Calculations on ordered GeSe0.5Te0.5 (P3m1) with DFT-PBEsol yield an a-axis length of 4.041 Å, a length of lattice vector c of 20.26 Å, a density of 6.116 g/cm³, an average nearest-neighbor distance ⟨dNN⟩ of 2.749 Å, a shortest bond length from Te to its first coordination sphere of 2.811 Å and a largest Te–ligand distance in the first coordination shell of 3.085 Å.
Calculations on RuNiGe2 (P21) (+0.5% biaxial strain in the (010) plane) with DFT-PBE yield an a-axis length of 4.778 Å, a b-axis lattice constant of 4.804 Å, a length of lattice vector c of 4.835 Å, a density of 9.127 g/cm³, an average nearest-neighbor distance ⟨dNN⟩ of 2.451 Å and a shortest bond length from Ru to its first coordination sphere of 2.465 Å.
Calculations on ordered CdSe0.5Te0.5 (P3m1) (under an applied pressure of 8 GPa) with DFT (LDA) yield an a-axis length of 4.216 Å, a length of lattice vector c of 6.959 Å, a density of 6.687 g/cm³, an average nearest-neighbor distance ⟨dNN⟩ of 2.553 Å, a shortest bond length from Te to its first coordination sphere of 2.651 Å and a largest Te–ligand distance in the first coordination shell of 2.674 Å.
Calculations on ZrP2 (zirconium diphosphide) (Pnma) with DFT-PBEsol yield an a-axis length of 6.420 Å, a b-axis lattice constant of 3.481 Å, a length of lattice vector c of 8.728 Å, a density of 5.217 g/cm³, an average nearest-neighbor distance ⟨dNN⟩ of 2.580 Å and a shortest bond length from P to its first coordination sphere of 2.363 Å. As measured, it has a = 6.493, b = 3.512, c = 8.743 Å (distorted PbCl2 type, orthorhombic, Pnma setting, powder XRD, on the paper's own axes) and a density of 5.098 g/cm³ (X-ray).
Calculations on ordered Sc0.5In0.5N (C2/m) (+1% equibiaxial strain in (001)) with DFT-PBEsol yield an a-axis length of 10.81 Å, a b-axis lattice constant of 3.268 Å, a length of lattice vector c of 5.537 Å, a density of 6.466 g/cm³, an average nearest-neighbor distance ⟨dNN⟩ of 2.260 Å and a shortest bond length from Sc to its first coordination sphere of 2.248 Å.
Calculations on VTaCN (Pmm2) (uniaxially strained by -0.75% along [100]) with DFT-r2SCAN yield an a-axis length of 2.747 Å, a b-axis lattice constant of 2.912 Å, a length of lattice vector c of 9.977 Å, a density of 10.73 g/cm³, an average nearest-neighbor distance ⟨dNN⟩ of 2.143 Å and a shortest bond length from Ta to its first coordination sphere of 2.182 Å.
Calculations on fcc copper with DFT-PBEsol yield an a-axis length of 3.568 Å, a density of 9.291 g/cm³ and an average nearest-neighbor distance ⟨dNN⟩ of 2.523 Å. As measured, it has a = 3.615 Å (fcc, precise measurement) and a density of 8.9 g/cm³ (fcc, 298 K).
Calculations on Ru2Ta4N3 (C2/m) (-0.75% equibiaxial strain in (001)) with DFT-r2SCAN yield an a-axis length of 5.149 Å, a b-axis lattice constant of 9.122 Å, a length of lattice vector c of 4.856 Å, a density of 14.10 g/cm³, an average nearest-neighbor distance ⟨dNN⟩ of 2.106 Å and a shortest bond length from Ru to its first coordination sphere of 2.160 Å.
Calculations on NiCoF4 (Cmmm) with DFT-PBE yield an a-axis length of 6.688 Å, a b-axis lattice constant of 6.694 Å, a length of lattice vector c of 3.152 Å, a density of 4.557 g/cm³ and an average nearest-neighbor distance ⟨dNN⟩ of 2.029 Å.
With DFT-PBEsol, we obtain for W2TeMoO12 (Pmmm) (under an applied pressure of 4.5 GPa) an a-axis length of 3.774 Å, a b-axis lattice constant of 7.540 Å, a length of lattice vector c of 7.545 Å, a density of 6.058 g/cm³, an average nearest-neighbor distance ⟨dNN⟩ of 1.884 Å and a shortest bond length from Te to its first coordination sphere of 1.886 Å.
With DFT-PBEsol, we obtain for ferroelectric LiNbO3 (R3c) an a-axis length of 5.133 Å, a length of lattice vector c of 13.81 Å, a density of 4.674 g/cm³, an average nearest-neighbor distance ⟨dNN⟩ of 1.917 Å, a shortest bond length from Nb to its first coordination sphere of 1.884 Å and a largest Nb–ligand distance in the first coordination shell of 2.111 Å. Experimentally, it has a = 5.148, c = 13.863 Å (trigonal, 298 K) and a density of 4700 kg/m³ (single crystal, trigonal 3m).
Calculations on Cd3Hg3STe5 (Pmmm) with DFT-r2SCAN yield an a-axis length of 4.182 Å, a b-axis lattice constant of 6.079 Å, a length of lattice vector c of 12.72 Å, a density of 8.264 g/cm³, an average nearest-neighbor distance ⟨dNN⟩ of 2.924 Å and a shortest bond length from Cd to its first coordination sphere of 2.761 Å.
Calculations on ordered ZnS0.1Se0.8Te0.1 (Cm) (-3% equibiaxial strain in (001)) with DFT-PBEsol yield an a-axis length of 27.60 Å, a b-axis lattice constant of 3.885 Å, a length of lattice vector c of 8.203 Å, a density of 5.509 g/cm³, an average nearest-neighbor distance ⟨dNN⟩ of 2.396 Å and a shortest bond length from Te to its first coordination sphere of 2.534 Å.
With DFT-PBE, we obtain for fluorite-type CoSi2 (Fm-3m) (+1% uniaxial strain along [111]) an a-axis length of 5.366 Å, a density of 4.949 g/cm³, an average nearest-neighbor distance ⟨dNN⟩ of 2.321 Å, a shortest bond length from Co to its first coordination sphere of 2.321 Å, a largest Co–ligand distance in the first coordination shell of 2.331 Å and an avg. transverse strain εT of -0.282 %. Measurements on unstrained CoSi2 (cubic, Fm-3m) find a density of 5 g/cm³. Measurements on unstrained CoSi2 (fluorite type, Fm-3m) find a = 5.376 Å.
Calculations on CaCu5-type Cu5Y (P6/mmm) (-1.5% equibiaxial strain in (0001)) with DFT-r2SCAN yield an a-axis length of 4.933 Å, a length of lattice vector c of 4.082 Å, a density of 7.849 g/cm³, an average nearest-neighbor distance ⟨dNN⟩ of 2.538 Å, a shortest bond length from Y to its first coordination sphere of 2.848 Å and a largest Y–ligand distance in the first coordination shell of 3.202 Å. In experiments on unstrained Cu5Y (P6/mmm), a = 4.984, c = 4.117 Å (diffraction).
With DFT (LDA), we obtain for AlTi3HfN3 (P-3m1) (uniaxially strained by +2.4% along [0001]) an a-axis length of 2.979 Å, a length of lattice vector c of 24.06 Å, a density of 7.024 g/cm³, an average nearest-neighbor distance ⟨dNN⟩ of 2.190 Å, a shortest bond length from Ti to its first coordination sphere of 2.053 Å and a largest Ti–ligand distance in the first coordination shell of 2.127 Å.
With DFT-PBEsol, we obtain for Rb4PtPdC4 (P-3m1) (-3% biaxial strain in the (0001) plane) an a-axis length of 5.179 Å, a length of lattice vector c of 10.46 Å, a density of 4.726 g/cm³, an average nearest-neighbor distance ⟨dNN⟩ of 2.119 Å, a shortest bond length from Pt to its first coordination sphere of 1.970 Å and a largest Pt–ligand distance in the first coordination shell of 1.970 Å.
With DFT (LDA), we obtain for CuAl (P-6m2) (+2.4% equibiaxial strain in (0001)) an a-axis length of 2.797 Å, a length of lattice vector c of 3.923 Å, a density of 5.658 g/cm³, an average nearest-neighbor distance ⟨dNN⟩ of 2.540 Å, a shortest bond length from Al to its first coordination sphere of 2.540 Å and a largest Al–ligand distance in the first coordination shell of 2.797 Å. In the lab, unstrained CuAl (η, C2/m) shows a density of 5.31 g/cm³.
With PBE+U, we obtain for Cs2FeGe2O6 (C2221) an a-axis length of 7.133 Å, a b-axis lattice constant of 10.39 Å and a length of lattice vector c of 11.16 Å.
With DFT-PBEsol, we obtain for eta-Sn4Au (Ccce) (-1.5% equibiaxial strain in (001)) an a-axis length of 6.450 Å, a b-axis lattice constant of 11.56 Å, a length of lattice vector c of 6.531 Å, a density of 9.165 g/cm³, an average nearest-neighbor distance ⟨dNN⟩ of 2.847 Å and a shortest bond length from Sn to its first coordination sphere of 2.847 Å. In experiments on Sn4Au (Ccce), a = 6.547, b = 11.757, c = 6.496 Å (X-ray diffraction, on the paper's own axes). In experiments on unstrained Sn4Au (η, PtSn4 type, Aea2), the density is 9.2 g/cm³.
Calculations on TiSnBa2O6 (P4/mmm) (under an applied pressure of 6 GPa) with DFT-r2SCAN yield an a-axis length of 4.029 Å, a length of lattice vector c of 8.027 Å, a density of 6.845 g/cm³, an average nearest-neighbor distance ⟨dNN⟩ of 2.150 Å, a shortest bond length from Sn to its first coordination sphere of 2.015 Å and a largest Sn–ligand distance in the first coordination shell of 2.076 Å.
Calculations on MoTaSTe3 (P3m1) with rev-vdW-DF2 yield an a-axis length of 3.510 Å, a length of lattice vector c of 13.63 Å, a density of 7.895 g/cm³, an average nearest-neighbor distance ⟨dNN⟩ of 2.660 Å, a shortest bond length from S to its first coordination sphere of 2.481 Å and a largest S–ligand distance in the first coordination shell of 2.481 Å.
Calculations on GaFeMo (I4mm) (uniaxially strained by +1.2% along [001]) with DFT-PBEsol (remark: doubtful) yield an a-axis length of 2.822 Å, a length of lattice vector c of 9.785 Å, a density of 9.443 g/cm³, an average nearest-neighbor distance ⟨dNN⟩ of 2.497 Å, a shortest bond length from Ga to its first coordination sphere of 2.478 Å and a largest Ga–ligand distance in the first coordination shell of 3.031 Å.
With DFT-PBE, we obtain for CuAu-type In0.5Ga0.5P (+3% equibiaxial strain in (001)) an a-axis length of 4.162 Å, a length of lattice vector c of 5.600 Å, a density of 4.220 g/cm³, an average nearest-neighbor distance ⟨dNN⟩ of 2.478 Å, a shortest bond length from Ga to its first coordination sphere of 2.446 Å and a largest Ga–ligand distance in the first coordination shell of 2.446 Å.
Calculations on tetragonal ScKRb2F6 with DFT-r2SCAN yield an a-axis length of 6.297 Å, a length of lattice vector c of 9.163 Å, a density of 3.373 g/cm³ and an average nearest-neighbor distance ⟨dNN⟩ of 2.247 Å. Experiment gives ScKRb2F6 (I4/m) a = 6.366, c = 9.016 Å (240 K, diffraction).
Calculations on WSnO5 (Cc) (uniaxially strained by -1% along [010]) with DFT-r2SCAN yield an a-axis length of 13.06 Å, a b-axis lattice constant of 4.800 Å, a length of lattice vector c of 5.547 Å, a density of 7.574 g/cm³, an average nearest-neighbor distance ⟨dNN⟩ of 1.874 Å and a shortest bond length from Sn to its first coordination sphere of 1.942 Å.
With DFT-r2SCAN, we obtain for SnCuAg2 (P21/m) (-2.25% equibiaxial strain in (010)) an a-axis length of 4.800 Å, a b-axis lattice constant of 4.688 Å, a length of lattice vector c of 6.046 Å, a density of 9.717 g/cm³, an average nearest-neighbor distance ⟨dNN⟩ of 2.736 Å and a shortest bond length from Sn to its first coordination sphere of 2.678 Å.
With DFT-r2SCAN, we obtain for CdHgZn2S4 (Cm) (at 3 GPa) an a-axis length of 14.74 Å, a b-axis lattice constant of 3.904 Å, a length of lattice vector c of 6.750 Å, a density of 5.498 g/cm³, an average nearest-neighbor distance ⟨dNN⟩ of 2.354 Å and a shortest bond length from Hg to its first coordination sphere of 2.475 Å.
Calculations on MoNbO5 (Amm2) (uniaxially strained by -1.5% along [001]) with DFT-PBEsol yield an a-axis length of 3.800 Å, a b-axis lattice constant of 3.856 Å, a length of lattice vector c of 12.68 Å, a density of 4.806 g/cm³, an average nearest-neighbor distance ⟨dNN⟩ of 1.900 Å and a shortest bond length from Mo to its first coordination sphere of 1.900 Å.
With DFT-PBEsol, we obtain for a sheet of WMoSe4 an a-axis length of 3.269 Å, a b-axis lattice constant of 5.663 Å, an average nearest-neighbor distance ⟨dNN⟩ of 2.518 Å, a distance between the outermost atomic planes of 3.338 Å, a shortest bond length from Mo to its first coordination sphere of 2.517 Å and a largest Mo–ligand distance in the first coordination shell of 2.521 Å.
Calculations on Pt2Si (diplatinum silicide) (P-62m) with DFT-PBEsol yield an a-axis length of 6.488 Å, a length of lattice vector c of 3.547 Å, a density of 16.11 g/cm³, an average nearest-neighbor distance ⟨dNN⟩ of 2.417 Å, a shortest bond length from Pt to its first coordination sphere of 2.369 Å and a largest Pt–ligand distance in the first coordination shell of 2.839 Å. In experiments on Pt2Si (P-62m), a = 6.436, c = 3.569 Å (β, Fe2P type) and the density is 16.271 g/cm³ (β, Fe2P type, X-ray density).
Calculations on 6H-barium titanium oxide with DFT-PBEsol yield an a-axis length of 5.687 Å, a length of lattice vector c of 13.88 Å, a density of 5.978 g/cm³ and an average nearest-neighbor distance ⟨dNN⟩ of 2.127 Å. Experiment gives it a = 5.735, c = 14.05 Å (hexagonal) and a density of 5.806 g/cm³ (hexagonal).